Zn4FeMn (space group P4/mmm, tetragonal) (+1.6% strain along [100], no Poisson relaxation) was studied in DFT (r2SCAN), where its net moment equals 1.09 μB per atom.
Within MACE-MPA-0 (machine-learned potential), CuFe2V (space group I-4m2, tetragonal) is found to have an elastic constant C11 of 138.5 GPa, an elastic constant C12 of 152.6 GPa, an elastic constant C13 of 110.8 GPa, an elastic constant C33 of 160.5 GPa and an elastic constant C44 of 85.94 GPa.
In experiments on unstrained GeO2 (rutile, P42/mnm), the band gap is 4.6 eV. Within DFT-LDA, rutile GeO2 (uniaxially strained by +1% along [110]) is found to have a calculated band gap of 1.85 eV.
Ba5Se4Te (space group Immm, orthorhombic) was studied in PET-OMat-S (machine-learned potential), where its lowest optical phonon at the zone centre (negative if imaginary) equals 44.76 cm⁻¹, its mean lattice thermal conductivity at 300 K equals 3.015 W/(m K) and its mean lattice thermal conductivity at 300 K with a single isotope of each element equals 3.045 W/(m K).
Within r²SCAN+rVV10+SOC, Pt2SSeTe2 (space group Cm) is found to have a density of states within about 0.4 eV of the Fermi level of 0.295 states/eV per atom.
CdSbO2Cl (space group P21/m, monoclinic) was studied in r²SCAN+D4, where its hole mass (harmonic mean over directions) equals 1.168 m_e.
LiO8 (space group C2, monoclinic) was studied in AM05, where its density of states within about 0.2 eV of the Fermi level equals 0.321 states/eV per atom.
Zr2SSeTe2 (space group P3m1, trigonal) (-3% equibiaxial strain in (0001)) was studied in rVV10, where its lowest optical phonon at the zone centre (negative if imaginary) equals 23.50 cm⁻¹.
Within DFT (r2SCAN), Mg4NbBiN6 (space group Cm) (remark: doubtful) is found to have a hole mass (harmonic mean over directions) of 2.327 m_e.
CuHgCdMgO4 (space group Cm, monoclinic) was studied in DFT-LDA, where its calculated band gap equals 0.00 eV.
Within r²SCAN+rVV10, Cd3HgSTe3 (space group Amm2, orthorhombic) is found to have an energy of formation of -0.45 eV per atom.
Within r²SCAN+rVV10, V5Ti (space group C2/m, monoclinic) is found to have a volume of 13.8 Å³ per atom.
In2CuPd3 (space group P4/mmm, tetragonal) was studied in HSE12s, where its lowest optical phonon at the zone centre (negative if imaginary) equals 74.50 cm⁻¹.
Within hybrid DFT (HSE06), Sn2Ru3Si (space group Cmmm, orthorhombic) is found to have a lowest optical phonon at the zone centre (negative if imaginary) of -64.00 cm⁻¹.
In experiments on AgInTe2 (I-42d), the volume is 33.02 Å³/atom (diffraction). Within MACE-MPA-0 (machine-learned potential), AgInTe2 (space group I-42d) is found to have a volume of 35.1 Å³ per atom.
Zn6S2SeTe3 (space group P3m1, trigonal) was studied in PET-OMat-S (machine-learned potential), where its elastic constant C44 equals 20.32 GPa, its Poisson's ratio (Hill average) equals 0.294, its longitudinal speed of sound in a polycrystal equals 4.027 km/s, its transverse speed of sound in a polycrystal equals 2.174 km/s and its elastic Debye temperature equals 245.8 K.
MgCu2S2 (space group P-3m1) was studied in PBEsol+D3, where its energy of formation equals -0.71 eV per atom.
Within HISS, Pd4Ge (space group P2/m, monoclinic) is found to have a volume of 15.7 Å³ per atom.
PtCoSi (space group F-43m) was studied in SCAN, where its volume equals 13.3 Å³ per atom.
NiPtGe2Si2 (space group R-3m, rhombohedral) (+2.4% strain along [0001], no Poisson relaxation) was studied in HISS, where its density of states within about 0.2 eV of the Fermi level equals 0.254 states/eV per atom, its energy relative to the unstrained cell equals 5.360 meV/atom and its uniaxial stress, positive in tension equals 4.289 GPa.
Pd3Zr2Mg (space group P4/mmm, tetragonal) was studied in DFT (r2SCAN), where its resistivity times mean free path, ρλ (along c) equals 16.92 10⁻¹⁶ Ω m².
Al5ScN6 (space group P3m1, trigonal) (-1.5% equibiaxial strain in (0001)) was studied in M11-L, where its calculated band gap equals 3.28 eV.
In2Ru2YC (space group P4/mmm, tetragonal) was studied in PBEsol+DMFT, where its largest lasting moment of a d shell in the paramagnet equals 0.074 μB, its largest instantaneous moment of a d shell equals 1.493 μB and its mass enhancement of the quasiparticles equals 1.075.
Ru2TiY (space group P4/mmm, tetragonal) was studied in HSE12s, where its volume equals 16.6 Å³ per atom.